Calculated properties

When the (100) face of Sr₄SnSe₅ [No. 79] (SnSe-terminated, with SrSe beneath, from the bulk band edges) is calculated with r2SCAN+rVV10, the VBM depth below vacuum is 4.8 eV. We ran r2SCAN+U on the (001) face of AgMgNiF₆ [No. 15] (terminated by 3 F, with MgNi beneath, from the bulk band edges) and found that its VBM depth below vacuum is 9.5 eV. When the (110) face of AgSiF₅ [No. 15] (F-terminated, with Ag beneath, from the bulk band edges) is calculated with DFT (r2SCAN), the VBM depth below vacuum is 7.4 eV. We ran hybrid DFT (HSE06) on the (10-11) face of Sr₄SnO₆ [No. 167] (Sr-terminated, with O beneath, from the bulk band edges) and found that its VBM depth below vacuum is 5.4 eV. We ran r2SCAN+rVV10 on the (100) face of AuIn₅Te₈ [No. 5] (InTe₂-terminated, with Te beneath, from the bulk band edges) and found that its VBM depth below vacuum is 4.7 eV. We ran hybrid DFT (HSE06) on the (110) face of pyrite-type magnesium ditelluride (Te-terminated, with Mg (out of Mg₂Te₂) and Te beneath, from the bulk band edges) and found that its VBM depth below vacuum is 5.7 eV. When the (101) face of CdSbS₂Br [No. 12] (S-terminated, with S and Br beneath, from the bulk band edges) is calculated with hybrid DFT (HSE06), the VBM depth below vacuum is 6.7 eV. We ran hybrid DFT (HSE06) on the (001) face of barium hexahydroxocuprate(II) (Ba₂Cu(OH)₆) [No. 14] (terminated by a half-occupied layer of H, with O beneath, from the bulk band edges) and found that its VBM depth below vacuum is 5.2 eV. We ran r2SCAN+rVV10 on the (101) face of MgCdTe₂ [No. 6] (terminated by CdTe (out of MgCdTe₂), with MgCdTe₂ beneath, from the bulk band edges) and found that its VBM depth below vacuum is 5.1 eV. When the (010) surface of SrSnS2 [P21/c] (ending in SrSnS over S, from the bulk band edges) is calculated with r2SCAN+rVV10, the VBM depth below vacuum is 3.9 eV. When the (001) surface of Sr2MnWO6 [P21/c] (ending in O over 2 Sr, from the bulk band edges) is calculated with hybrid DFT (HSE06), the VBM depth below vacuum is 3.8 eV. We ran hybrid DFT (HSE06) on the (001) surface of Fe2Se3S [Pm] (ending in Se over Fe and Se, from the bulk band edges) and found that its VBM depth below vacuum is 5.4 eV. We ran hybrid DFT (HSE06) on the (001) surface of CdZnGe2P4 [I-4] (ending in half a plane of P over ZnGe, from the bulk band edges) and found that its VBM depth below vacuum is 5.9 eV. We ran hybrid DFT (HSE06) on the (011) face of HgC₄N₃H₅Cl₂ [No. 11] (terminated by H (out of NH₂), with HCl (out of HCl₂), 2 C (out of C₃N), HgCNH (out of HgC₂N₂H₂), CN (out of C₃N), 2 Cl (out of HCl₂), NH (out of NH₂) and H beneath, from the bulk band edges) and found that its VBM depth below vacuum is 6.4 eV. We ran DFT (r2SCAN) on the (131) face of YSc₅N₆ [No. 12] (YSc₅N₆-terminated, with YSc₅N₆ beneath, from the bulk band edges) and found that its VBM depth below vacuum is 3.6 eV. We ran r2SCAN+rVV10 on the (101) face of BiAuCl₆ [No. 2] (terminated by Cl (out of 4 Cl), with Cl, Cl, 3 Cl (out of 4 Cl) and Cl beneath, from the bulk band edges) and found that its VBM depth below vacuum is 8.3 eV. When the (110) surface of AgZn2GaSe4 [I-42m] (ending in Se over 2 Zn, from the bulk band edges) is calculated with hybrid DFT (HSE06), the VBM depth below vacuum is 6.3 eV. When the (103) face of Sr₂Fe₂OSe₂F₂ [No. 139] (terminated by a half-occupied layer of FeO, with Se beneath, from the bulk band edges) is calculated with hybrid DFT (HSE06), the VBM depth below vacuum is 5.3 eV. We ran hybrid DFT (HSE06) on the (010) face of Sr₅Sn₂P₆ [No. 55] (Sr-terminated, with P beneath, from the bulk band edges) and found that its VBM depth below vacuum is 2.5 eV. We ran hybrid DFT (HSE06) on the (10-11) face of lanthanum trifluoride (LaF₃) [No. 194] (F-terminated, with 2 F beneath, from the bulk band edges) and found that its VBM depth below vacuum is 9.7 eV. In the lab, LaF3 (P-3c1) shows an ionisation energy of 11.7 eV (film, ultraviolet photoemission threshold). When the (100) face of calcium indate (CaIn₂O₄) [No. 227] (terminated by a half-occupied layer of Ca, with 2 O beneath, from the bulk band edges) is calculated with hybrid DFT (HSE06), the VBM depth below vacuum is 6.5 eV. When the (102) surface of ZnNi(CN)4 [P42/mcm] (ending in N (out of CN) over C (out of CN) and CN, from the bulk band edges) is calculated with hybrid DFT (HSE06), the VBM depth below vacuum is 8.1 eV. When the (100) face of orthorhombic perovskite sodium magnesium fluoride (terminated by 2 F, with Na beneath, from the bulk band edges) is calculated with hybrid DFT (HSE06), the VBM depth below vacuum is 10.5 eV. We ran DFT (r2SCAN) on the (010) face of Al₇BN₈ [No. 8] (Al₃BN₄-terminated, with N beneath, from the bulk band edges) and found that its VBM depth below vacuum is 6.2 eV.